Computed values

In the lab, Mn2CrSbO6 (P21/c) shows a volume of 10.63 Å³/atom (300 K, diffraction). When Mn2CrSbO6 (space group R3) is calculated with r²SCAN+U, the mean atomic volume is 11 Å^3/atom. When a Ni2PdP(1 0 1) slab (space group I-4) (nonmagnetic calculation) is calculated with DFT-r2SCAN, the surface energy is 1.5 J/m^2. We ran r²SCAN+U+rVV10 on KFeH4P4O14 (space group P-1) and found that its mean atomic volume is 11 Å^3/atom. We ran PBEsol+DMFT at 600 K with a fixed double counting, paramagnetic on Ta6Mo5Mn (space group Immm) and found that its charge gap of the paramagnetic DMFT solution is 0.0 eV, its m*/m_band (DMFT) is 1.19, its electronic specific heat coefficient γ per formula unit from dynamical mean-field theory is 20.1 mJ/(mol K²), its instantaneous on-site magnetic moment m_inst (DMFT) is 2.169 μB and its local magnetic moment at long times in dynamical mean-field theory is 0.65 μB. When Ho5Ir2O12 (space group C2/m) is calculated with DFT-r2SCAN, the formation energy per atom is -2.9 eV/atom. We ran DD-RSH-CAM with spin-orbit coupling on dibromodichlorosilane (SiBr2Cl2) (space group P21/c) and found that its theoretical E_gap is 7.7 eV. We ran PBEsol+DMFT at 600 K with a fixed double counting, paramagnetic on HfNi2B2 (space group C2/c) (double counting: fixed, bands: pbesol, kelvin: 600) and found that its charge gap of the paramagnetic DMFT solution is 0.0 eV, its m*/m_band (DMFT) is 1.17, its electronic specific heat coefficient γ per formula unit from dynamical mean-field theory is 7.6 mJ/(mol K²), its largest PM-state long-lived site magnetic moment along one axis calculated with DMFT is 0.05 μB and its max. local √⟨m_z²⟩ (DMFT) is 1.06 μB. We ran r²SCAN+rVV10 on a monoclinic sulfur hexafluoride(2 0 1) slab and found that its surface energy is 0.1 J/m^2. We ran DFT-r2SCAN on Co6Si2B (space group P-62m) and found that its bulk modulus is 230 GPa. We ran DFT-r2SCAN on a Heusler-type trimanganese silicide(1 1 0) slab and found that its electron work function is 4.7 eV. When Fe4Al3Si (space group P4/mmm) is calculated with DFT-PBEsol, the density is 6.20 g/cm³, the energy relative to competing phases is 7 meV/atom and the density of states at the Fermi energy is 0.91 per eV per atom. When Sc4AuCd3 (space group P4/mmm) is calculated with DFT-r2SCAN, the net magnetic moment μ is 0.0 μB per atom. We ran r²SCAN+rVV10 on AgGaGeTe4 (space group I-4) and found that its mean atomic volume is 31 Å^3/atom. We ran DFT-HSE06 on RaBiO2I (space group Cmcm) and found that its theoretical smallest valence-to-conduction band separation at the same k-point is 4.05 eV. We ran derived from the RPA on the spins' coupling (on r²SCAN+U's orbitals) on YMoO3 (space group Pnma) and found that its ΔE_RPA = E(FM) − E(lowest antiparallel order) is 95 meV per magnetic atom. When Li2PdCl4 (space group Cmce) is calculated with DFT-r2SCAN, the formation energy per atom is -1.5 eV/atom. We ran r²SCAN+rVV10 on CaPtSb (space group Pnma) and found that its mean atomic volume is 22 Å^3/atom. When ZrIrSb (space group F-43m) is calculated with DFT-r2SCAN, the G is 77 GPa and the Young's modulus is 199 GPa. When the (1 0 0) facet of strontium disulfide (SrS2) (space group I4/mcm) is calculated with r²SCAN+rVV10, the surface energy is 0.8 J/m^2. When Zr2Cu7 (space group C2/m) is calculated with DFT-r2SCAN, the net magnetic moment μ is 0.0 μB per atom. We ran DFT-r2SCAN on potassium germanide (KGe) (space group P-43n) and found that its net magnetic moment μ is 0.0 μB per atom. When Yb2Fe3O7 (space group P63/mmc) is calculated with DFT-r2SCAN, the maximum local moment m_max is 3.71 μB, the magnetization is 0.00 T, the magnitude of the spin polarisation of the Fermi-level density of states is 0.00 % and the ferromagnetic stabilization energy relative to the lowest competing magnetic order is -62 meV per magnetic atom. When LiSrCl3 (space group R3c) is calculated with DFT-r2SCAN, the formation energy per atom is -2.5 eV/atom. We ran the RPA on formation and cohesion (on r²SCAN's orbitals) on ZrRh6Ge3P (space group P-6m2) and found that its cohesive energy in the random-phase approximation is 5.68 eV/atom. In experiments on LiAlO2 (P41212), the volume is 10.43 Å³/atom (345 K, diffraction). When beta-lithium aluminate is calculated with DFT-r2SCAN, the mean atomic volume is 10 Å^3/atom. When Cu2MgSiSeS3 (space group Cm) is calculated with DFT-r2SCAN, the mean atomic volume is 19 Å^3/atom. We ran r²SCAN+DMFT at 600 K with a fixed double counting, paramagnetic on hexagonal MnPtGa (space group P63/mmc) and found that its charge gap of the paramagnetic DMFT solution is 0.0 eV, its max. local √⟨m_z²⟩ (DMFT) is 3.78 μB and its largest PM-state long-lived site magnetic moment along one axis calculated with DMFT is 3.64 μB. When MnSnF6 (space group R-3) is calculated with r²SCAN+U, the formation energy per atom is -2.9 eV/atom. When Co3PdN (space group Pm-3m) is calculated with DFT-r2SCAN, the mean atomic volume is 11 Å^3/atom. We ran DFT-r2SCAN on ZrMn4Ni15 (space group P4/mmm) and found that its density is 8.58 g/cm³, its energy relative to competing phases is 22 meV/atom, its cohesive energy per atom is 4.65 eV/atom and its density of states at the Fermi energy is 0.40 per eV per atom. We ran DFT-r2SCAN on a Zr5Sn3Si(11-20) slab (space group P63/mcm) and found that its surface energy is 1.6 J/m^2. We ran HSE06, with r²SCAN's spin-orbit correction on ScGeSe3 (space group R-3) (light: lamp, lifetime: 1, gap: HSE06, bands: semilocal, electron mobility: 0.12) (remark: with an input set by hand) and found that its theoretical absorber band gap in the cell is 1.81 eV.